Calculated properties

Compound & Symmetry & Case & Theory & Volume per atom [Å³/atom] & expt. \\
\hline
ordered TlAgSe0.5S0.5 & P2_1/m & 2/2 superlattice & r2SCAN meta-GGA & 24.9 & - \\
HfFeZn2Ag2 & P-4m2 & 2/2 superlattice & r2SCAN meta-GGA & 16.3 & - \\
Sc3InSe3S3 & R3 & 2/2 superlattice & r2SCAN meta-GGA & 23.1 & - \\
TaWCo8Cu2 & P-4m2 & 2/2 superlattice & r2SCAN meta-GGA & 11.9 & - \\
HfRu2Cu & P4/mmm & - & TM & 14.5 & - \\
CuCNS & P63mc & - & r2SCAN meta-GGA & 16.9 & CuCNS (Pbca): volume 16.53 Å³/atom (diffraction) \\
Co4Rh & I4/m & - & r2SCAN meta-GGA & 11.7 & - \\
LiNbFePb & F-43m & - & DFT (PBEsol) & 14.7 & - \\